Crystal & Symmetry & System & Method & Remark & Result & measured \\
\hline
Ag₂AuBi & F4̄3m & - & revPBE & doubtful: the k-mesh, or the interpolation on it, may be too coarse & density of states within about 0.2 eV of the Fermi level 0.492 states/eV per atom; mean Fermi velocity 6.868 10⁵ m/s & - \\
VGa₃ & Pm3̄n & at 15 GPa & rSCAN & not the ground state & density of states within about 0.2 eV of the Fermi level 0.635 states/eV per atom; spin polarisation near the Fermi level 29.12 %; largest spin moment on one atom 2.197 μB & - \\
Hf₂ZrMoN₄ & P3m1 & at 10 GPa & PBE & - & density of states within about 0.2 eV of the Fermi level 0.380 states/eV per atom & - \\
W₇Co & C2/m & - & r2SCAN+rVV10 & not the ground state & density of states within about 0.2 eV of the Fermi level 0.462 states/eV per atom; spin polarisation near the Fermi level -5.34 %; largest spin moment on one atom 1.900 μB & - \\
CuCoNi₂Al₄ & Pmmm & +2% uniaxial strain along [010] & PBE & - & density of states within about 0.2 eV of the Fermi level 0.463 states/eV per atom & - \\
Hf3ZrC2N2 & Pm & - & RPBE & - & density of states within about 0.2 eV of the Fermi level 0.245 states/eV per atom & - \\
RuCo₂Cu & Imm2 & -4.5% uniaxial strain along [010] & SCAN & - & density of states within about 0.2 eV of the Fermi level 0.811 states/eV per atom; mean Fermi velocity 2.990 10⁵ m/s; spin polarisation near the Fermi level -37.66 %; largest spin moment on one atom 1.811 μB & - \\
Ba2FeNbO6 & Amm2 & +0.8% biaxial strain in the (001) plane & PBE & - & density of states within about 0.2 eV of the Fermi level 0.233 states/eV per atom; spin polarisation near the Fermi level -56.35 %; largest spin moment on one atom 3.576 μB; energy relative to the unstrained cell 1.007 meV/atom; mean in-plane stress, positive in tension 1.795 GPa & - \\
Cd₂SeTe & R3̄m & - & PBEsol & - & density of states within about 0.2 eV of the Fermi level 0.291 states/eV per atom; mean Fermi velocity 4.858 10⁵ m/s & - \\
RuCoNi3Al5 & Amm2 & - & PBE & - & density of states within about 0.2 eV of the Fermi level 0.467 states/eV per atom; spin polarisation near the Fermi level -4.65 %; largest spin moment on one atom 0.634 μB & - \\
GeBiGaS₄ & I4̄m2 & - & PBEsol & - & density of states within about 0.2 eV of the Fermi level 0.164 states/eV per atom & - \\
Pt₆Ge₂Si & P6̄ & - & r2SCAN+SOC & - & density of states within about 0.2 eV of the Fermi level 0.202 states/eV per atom & - \\
MnFe₂ & P3̄m1 & - & r2SCAN & - & density of states within about 0.2 eV of the Fermi level 0.822 states/eV per atom; spin polarisation near the Fermi level 46.83 %; largest spin moment on one atom 2.457 μB & - \\
MoRuN₂ & P6₃/mmc & - & PBEsol & - & density of states within about 0.2 eV of the Fermi level 0.701 states/eV per atom & - \\
Ge₂ZrNbO₆ & P4/mmm & - & LDA & - & density of states within about 0.2 eV of the Fermi level 0.372 states/eV per atom & - \\
bcc Co & - & - & PBE & - & density of states within about 0.2 eV of the Fermi level 1.513 states/eV per atom; mean Fermi velocity 3.180 10⁵ m/s; spin polarisation near the Fermi level -80.77 %; largest spin moment on one atom 1.779 μB & Co (Im-3m): ordered moment = 1.7 μB (film, for Co) \\